Computed values

- trigonal CCrMoN (space group P-3m1, No. 164), neutral Mo vacancy defect (VMo) (next to 6 C), 32-atom cell, μ_i = μ_i(pure element): HSE06 hybrid DFT (remark: doubtful: it includes the strain energy of another functional's geometry) formation enthalpy 4.2 eV
- orthorhombic La3NiSi3 (space group Imm2, No. 44), (010) slab, 4.3 Å thick film: r2SCAN meta-GGA electronic density of states near the Fermi level (within about 0.2 eV) 0.995 states/eV per atom
- trigonal AgNi2Te3 (space group P-3m1, No. 164), Te-site I (ITe), sublattice concentration 1/18: HSE06 hybrid DFT (remark: doubtful: it includes the strain energy of another functional's geometry) substitution energy E_sub 0.2 eV
- orthorhombic CoNbRu3Ti3 (space group Amm2, No. 38), neutral Ti vacancy defect (VTi) (site 1 of 2), 32-atom cell, μ_i = μ_i(pure element): r2SCAN meta-GGA formation enthalpy 3.4 eV
- tetragonal Ag3Cu4 (space group I4/mmm, No. 139), (100) slab, 4.2 Å thick film: HSE12s (remark: doubtful) work function Φ 4.0 eV
- YIrSi3 (space group I4mm): HSE12s theoretical bandgap 0.0 eV
- Cu4NiAgAl6 (space group I4/mmm): EAM (force field) (remark: doubtful: it relaxed to a cell whose proportions differ from the given one's by over 8%) average volume per atom 15 Å³/atom
- hexagonal CSnY2 (space group P6_3/mmc, No. 194), (10-10) slab, 6.2 Å thick film: WC work function Φ 2.8 eV
- tetragonal LuPb2 (space group I4/mmm, No. 139), (100) slab, 11.5 Å thick film: HISS electronic density of states near the Fermi level (within about 0.2 eV) 0.696 states/eV per atom
- tetragonal AgNa2O4P (space group I-42m, No. 121), (100) slab, 7.2 Å thick film: HSE06 hybrid DFT electron affinity (EA) 3.6 eV
- tetragonal BiGa2Sn2 (space group P4/mbm, No. 127), (100) slab, 12.8 Å thick film: PET-OMat-S (machine-learned potential) specific surface energy 0.4 J m⁻²
- AuPd3Sn, slab model of the (001) surface, slab thickness of about 9 Å, surface indexed in the ordered cell: HSE06 hybrid DFT theoretical bandgap 0.0 eV
- trigonal Ag3Au2La4 (space group P-3m1, No. 164), (10-10) slab, 8.8 Å thick film: DFT (PBEsol) work function Φ 3.1 eV
- IrGe4 (space group P3121), Pd substituting for Ge (site 1 of 3), 1 in 24: r2SCAN meta-GGA electronic density of states near the Fermi level (within about 0.4 eV) 0.277 states/eV per atom
- trigonal GeSe3Sn (space group P-31m, No. 162): DFT-LDA electronic density of states near the Fermi level (within about 0.2 eV) 0.454 states/eV per atom
- triclinic O7Ti2V2 (space group P-1, No. 2), (010) slab, 5.0 Å thick film: DFT (PBEsol) work function Φ 4.9 eV
- monoclinic GeO4Ti (space group Cm, No. 8), neutral interstitial Ti (Ti_i), 36-atom cell, μ_i = μ_i(pure element): r²SCAN+rVV10 formation enthalpy -0.6 eV
- Y2Pt4InGa (space group P-3m1), (10-10) surface, 3.8 Å film: PET-OMAD-S (machine-learned potential) specific surface energy 1.8 J m⁻²
- monoclinic CuGaMg4 (space group C2/c, No. 15), (001) slab, 9.5 Å thick film: r2SCAN meta-GGA electronic density of states near the Fermi level (within about 0.2 eV) 0.404 states/eV per atom
- cubic tantalum monoboride (space group Fm-3m, No. 225): PET-OMat-S (machine-learned potential) average volume per atom 12 Å³/atom [expt.: TaB (Cmcm): volume = 11.21 Å³/atom (diffraction)]
- tetragonal CaGe2Pt4 (space group P4_2/mnm, No. 136), (001) slab, 9.8 Å thick film: HSE06 hybrid DFT theoretical bandgap 0.0 eV
- monoclinic MgO4Ru (space group P2/c, No. 13), (001) slab, 12.6 Å thick film: DFT (PBEsol) work function Φ 5.7 eV
- tetragonal CuMg4Pt (space group I422, No. 97), (100) slab, 9.6 Å thick film: DFT (PBEsol) specific surface energy 1.2 J m⁻²
- triclinic Au3Cu2Sn (space group P1, No. 1): PET-OMAD-S (machine-learned potential) bulk modulus K 122 GPa
- KAuC2 (space group P4/mmm), (110) surface, 6.0 Å film: HSE06 hybrid DFT specific surface energy 0.1 J m⁻²
- orthorhombic IrLaZn (space group Pnma, No. 62): optB88-vdW electronic density of states near the Fermi level (within about 0.4 eV) 0.527 states/eV per atom
- Ta3In (space group Pm-3n), Mg substituting for In, 1 in 8: DFT (PBEsol) electronic density of states near the Fermi level (within about 0.4 eV) 1.224 states/eV per atom
- hexagonal C2InSiZr4 (space group P-6m2, No. 187), (11-20) slab, 6.6 Å thick film: HSE06 hybrid DFT theoretical bandgap 0.0 eV
- tetragonal FeNi (space group P4/nmm, No. 129), (100) slab, 4.9 Å thick film: CHGNet 0.3.0 (machine-learned potential) specific surface energy 1.8 J m⁻²
- triclinic AlAs2Ga3Sb2 (space group P1, No. 1), neutral Ga on the As site (GaAs) (next to 1 Al and 3 Ga), periodic cell with 32 atoms: r2SCAN meta-GGA (remark: doubtful: the moment doesn't fit the electron count, so bands are partly filled on this k-mesh) total magnetization of the cell 0.845 μ_B, max. atomic spin moment m_s 0.117 μ_B
- tetragonal AlIr2Mg (space group P4/mmm, No. 123): OFR2 average volume per atom 14 Å³/atom
- CdHgTe2 (space group P21/c), neutral Cd vacancy, 32-atom cell: GW (G₀W₀@r²SCAN) theoretical largest gap near E_F 1.123 eV, theoretical HOMO-LUMO energy gap ΔE_HL 1.123 eV